formula  space group  system  functional  average volume per atom [Å3/atom]  observed
monoclinic ordered InP<sub>0.8</sub>Sb<sub>0.2</sub>  Cm  -  HSEsol  26.6  -
TaPd2Pt  P4/mmm  -  DFT-r2SCAN  15.4  -
Pb3SSeTe  P3m1, No. 156  -  DFT-PBEsol  37.4  -
tetragonal Tl<sub>2</sub>MnSnS<sub>4</sub>  I-42m  -  MACE-MPA-0 (machine-learned potential)  26.8  -
Ba3NF3  Pm-3m  -  PET-MAD-S 1.6 (machine-learned potential)  24.0  -
cubic MoMn<sub>2</sub>Al  Fm-3m  -  AM05  12.3  -
trigonal Mg<sub>2</sub>Al<sub>2</sub>S<sub>3</sub>Te<sub>2</sub>  P-3m1  -  DFT (LDA)  23.2  -
rhombohedral scandium tribromide  R-3  -  rVV10  30.1  -
rhombohedral CdPbF<sub>6</sub>  R-3  -  DFT-r2SCAN  15.6  -
PbPo  F-43m  -  DFT-PBEsol  49.3  PbPo (Fm-3m): volume = 35.77 Å³/atom (diffraction)
MgZn2AsClI2  Pm, No. 6  -  DFT-r2SCAN  30.2  -
ZrV2N3  P4/mmm  -  DFT-PBEsol  9.8  -
hexagonal ordered Ge<sub>0.4</sub>Si<sub>0.6</sub>  P6<sub>3</sub>/mmc  -  rMS-RPBEl  18.4  -
cubic niobium(IV) carbide  -  -  DFT-PBEsol  11.0  volume = 11.16 Å³/atom (diffraction)
orthorhombic NbMo  Amm2  -  r2SCAN+rVV10+SOC  16.5  -
trigonal silver aluminum disulfide  P3m1  -0.8% (11-20) biaxial strain  DFT-PBEsol  17.7  unstrained AgAlS2 (P3m1): volume = 18.14 Å³/atom (diffraction)